Computed values

CdMgSn2O6 [No. 146] by DFT-HSE06 → calculated band gap 3.16 eV
low cristobalite (SiO2), Sb substitutional on Si (Sb_Si), 25% Sb doping by DFT-PBE → net spin moment of the cell 1 μB, largest spin moment on one atom 0.209 μB
hexagonal CuS by DFT (LDA) → density of states within about 0.4 eV of the Fermi level 0.304 states/eV per atom
NaLi3Cu4O4 [No. 44] by DFT-PBEsol → mean electron effective mass 0.65 m_e
BiSeCl [Pnma] by DFT-PBE (remark: doubtful: this method may have relaxed the cell to another structure than the given one) → lattice constant a 12.89 Å, lattice constant b 4.158 Å, lattice constant c 7.804 Å, density 5.137 g/cm³, mean distance to the nearest neighbour 2.861 Å, shortest distance between two atoms 2.817 Å
rutile WO2(100), 12.5 Å thick film by DFT-PBE → mean distance to the nearest neighbour 1.946 Å, distance between the film's outermost nuclei 12.57 Å, shortest distance between two atoms 1.874 Å
CdZnIn4O8 [No. 216], neutral native Cd interstitial (Cd_i), supercell size: 28 atoms, reference: pure elements by DFT-PBEsol (remark: doubtful) → formation energy 2.95 eV
zinc-blende GaN(110), 6.4 Å thick film by PBEsol+D3(BJ) (remark: doubtful: it includes the strain energy of another functional's geometry) → surface energy 2.45 J/m2
GeSi5 [No. 44] by PBE0@PBE → calculated band gap 1.77 eV
Th3ScAs4 [Pm-3m] by SCAN → density of states within about 0.4 eV of the Fermi level 0.556 states/eV per atom
GaAl3N4 [No. 215], C substitutional on N (C_N), 1 in every 16 substituted by MACE-MPA-0 (machine-learned potential) → substitution energy 3.40 eV
HfMoSi [No. 62] by PET-MAD-S 1.6 (machine-learned potential) → formation energy -0.74 eV/atom
SnSSe [P63mc], sheet, 2 layers by HSE06@PBE → calculated smallest direct gap 1.761 eV
MgCd2Zn3O6 [C222] by DFT-PBE → lattice constant a 4.792 Å, lattice constant b 14.32 Å, lattice constant c 4.790 Å
B2 RuAl(110), 10.6 Å thick film by PET-OMat-S (machine-learned potential) → surface energy 2.11 J/m2
Hf9Zr [No. 187], neutral Hf vacancy defect (Vac_Hf) (site 5 of 5), 40-atom simulation cell, Zr-rich chemical potentials by DFT (LDA) (remark: doubtful: it includes the strain energy of another functional's geometry) → formation energy 2.67 eV
SnGeTe2 [No. 12] by DFT-PBEsol → lattice constant a 7.468 Å, lattice constant b 4.280 Å, lattice constant c 7.500 Å, density 6.580 g/cm³, mean distance to the nearest neighbour 2.996 Å, β of the conventional cell 109.9 °
InGaP2(11-20) [No. 156], 6.0 Å thick film by DFT-r2SCAN → surface energy 0.71 J/m2
AlIn2BN4 [No. 8] by DFT-PBE → highest zone-centre vibration of the computed cell 768.9 cm⁻¹
Sb2Se3 [No. 62] by HSE06+D3(BJ) → calculated band gap 1.23 eV; vs experiment: band gap 1.2 eV (300 K)
perovskite CaSnO3 by DFT-PBE → volume 12.8 Å³/atom; vs experiment: volume 12.42 Å³/atom (diffraction)
Li5NCl2(11-20) [No. 166], 5.4 Å thick film by DFT-r2SCAN → surface energy 0.49 J/m2
GeBi2Te4, neutral Bi-on-Ge antisite defect (Bi_Ge) in a sheet, 28-atom simulation cell, biaxially strained in-plane by +1% by DFT-PBE → calculated widest gap near the Fermi level 0.492 eV, calculated gap between filled and empty levels 0.000 eV
ZrS2 [P21/c], (010) surface, 12.7 Å film by vdW-DF-cx → electron affinity 3.22 eV
HfOs [No. 166], Zr substitutional on Hf (Zr_Hf), +2% biaxial strain in the (111) plane, 1/16 doping by AM05 → density of states within about 0.4 eV of the Fermi level 0.166 states/eV per atom
MgHgTe2(11-20) [No. 160], 4.6 Å thick film by DFT (LDA) → electron affinity 3.65 eV
InSb, (100)-oriented film, ca. 14 Å thick, outermost antimony exchanged for arsenic by PBE+D3(BJ) → calculated band gap 0.00 eV
TiMo3C3N [P3m1] by AM05 → density of states within about 0.4 eV of the Fermi level 0.506 states/eV per atom
LuTaO4 [P2/c], Nb substituting for Ta, 1 in 4 by MACE-MPA-0 (machine-learned potential) → substitution energy 1.07 eV
TaW2, (001)-oriented film, approx. thickness: 14 Å, orientation: {110} (parent cubic basis), substitution: Re for outermost W by DFT-PBEsol → density of states within about 0.2 eV of the Fermi level 0.632 states/eV per atom
ZrTiSi4(110) [No. 22], 8.6 Å thick film by DFT-PBE → surface energy 1.98 J/m2
AgSbS3 [No. 12] by MS2 → mean electron effective mass 0.27 m_e